Calculated properties

With r2SCAN meta-GGA, we obtain for Ta4TiW5 (P4/mmm) a formation energy from the elements of -0.05 eV per atom. With mBEEF, we obtain for orthorhombic Cd4SSe2Te (Pmm2, orthorhombic) an orientationally averaged effective hole mass (harmonic average) of 0.295 m0. With DFT (PBEsol), we obtain for tetragonal RuB (I4_1md, tetragonal) a cell volume per atom of 10.0 Å3/atom. With LDA+SOC, we obtain for InP (-1% equibiaxial strain in (110)) a cell volume per atom of 24.4 Å3/atom. In experiments on unstrained InP (F-43m), the volume is 25.03 Å³/atom (diffraction). With PBEsol+D3(BJ), we obtain for InAl3P2As2 (R3m) (-1% biaxial strain in the (0001) plane) a cell volume per atom of 22.0 Å3/atom. Calculations on orthorhombic Au8NbTa (Cmmm, orthorhombic) with vdW-DF-cx (remark: doubtful: it includes the strain energy of another functional's geometry) yield a formation energy from the elements of -0.09 eV per atom. Calculations on tetragonal Ga3Rh2Ni (P4/mmm, tetragonal) with HSE06 hybrid DFT yield a formation energy from the elements of -0.75 eV per atom. With SOGGA, we obtain for CaLaAuZn (F-43m) a formation energy from the elements of -0.48 eV per atom.